First-principles data

Q: What does PBE0 give for rutile magnesium fluoride (rutile-type starting structure)?
A: The computed band gap is 9.86 eV.
When it is measured, the optical gap is 11.8 eV (single crystal).

Task: estimate the optB88-vdW result for Hg2OI in C2/c, No. 15 (+1.6% axial strain in the [100] direction).
Answer: computed band gap 0.74 eV

Task: estimate the vdW-DF-cx result for Be5Hf in P6/mmm.
Answer: computed band gap 0.00 eV

Task: estimate the PBEsol result for GeTeO4 in Cmmm, No. 65 (under an applied pressure of 15 GPa).
Answer: computed band gap 0.23 eV

Task: estimate the HSE06@PBE result for Al2YLaO6 in R32, No. 155.
Answer: computed band gap 6.68 eV

Task: estimate the r2SCAN result for Te6O11Br2 in Cmcm, No. 63 (strained +1.5% in shear between [001] and [010]).
Answer: computed band gap 3.03 eV

Task: estimate the PBE result for hexagonal close-packed osmium ((11-20) biaxial strain, ε = +3%).
Answer: computed band gap 0.00 eV
Measurements on unstrained Os (P63/mmc) find a band gap of 0 eV (a metal, no gap).

Q: What does HSE06@PBE give for Ge3N4 (germanium nitride) in P31c, No. 159 (+2.4% axial strain in the [0001] direction)?
A: The computed band gap is 3.67 eV.

Task: estimate the HSE06@PBE result for AlGa2N3 in P3m1, No. 156 (+1.5% equibiaxial strain in (0001), other strain components zero).
Answer: computed band gap 3.26 eV
Experimentally, AlGa2N3 (alloy, P63mc) has a band gap of 4.09 eV (film, photoluminescence peak).

Task: estimate the HSEsol result for Y2LuScO6 in R3 (R3 order with 50% unlike pairs).
Answer: computed band gap 6.05 eV

Task: estimate the HSE06@PBE result for Li3N in P6/mmm (-0.5% uniaxial strain along [0001]).
Answer: computed band gap 2.11 eV
In experiments on unstrained Li3N (P6/mmm), the band gap is 2.2 eV (300 K).

Q: What does revTPSS give for Zn3HgSeTe3 in R3m (remark: doubtful: the gap is so narrow that the bands may be crossed or inverted)?
A: The computed band gap is 0.14 eV.

Task: estimate the PBE+rVV10L result for an isolated sheet of Bi3SbSe2Te4 (both in-plane lattice constants changed by -0.75%).
Answer: computed band gap 0.96 eV

Task: estimate the optB88-vdW result for SnHf2O6 in P-3m1, No. 164.
Answer: computed band gap 2.72 eV

Task: estimate the GW (G₀W₀@PBE) result for Al2GaYN4 in P3m1, No. 156 (-2% axial strain in the [0001] direction).
Answer: computed band gap 3.05 eV

Task: estimate the PBEsol result for SnNiPdCu in F-43m, No. 216.
Answer: computed band gap 0.00 eV

Q: What does PBE0 give for CdCs2SeSO6 in R-3m, No. 166 (R-3m site ordering, fraction of unlike pairs = 0%)?
A: The computed band gap is 5.41 eV.

Task: estimate the PBE+D3(BJ) result for a sheet of Sb4Se3Te3 (+1.5% biaxial strain in its plane).
Answer: computed band gap 0.58 eV

Task: estimate the HSE06 result for ScBSb2 in P3m1, No. 156.
Answer: computed band gap 0.00 eV

Q: What does HSE06@PBE give for LiF (lithium fluoride)?
A: The computed band gap is 11.47 eV.
Experiment gives it a band gap of 13.6 eV (direct, at zone centre).

Q: What does HSE06@PBE give for CdSn3O4 in P4mm?
A: The computed band gap is 0.93 eV.

Task: estimate the GW (G₀W₀@PBE) result for wurtzite GaP in P63mc.
Answer: computed band gap 2.12 eV
In experiments on GaP (P63mc), the band gap is 2.19 eV (nanostructure, film, 10 K, photoluminescence excitation).

Task: estimate the r2SCAN result for SiGeO4 in I41md, No. 109.
Answer: computed band gap 3.93 eV

Q: What does vdW-DF-C09 give for GaRu3 in Fm-3m, No. 225?
A: The computed band gap is 0.00 eV.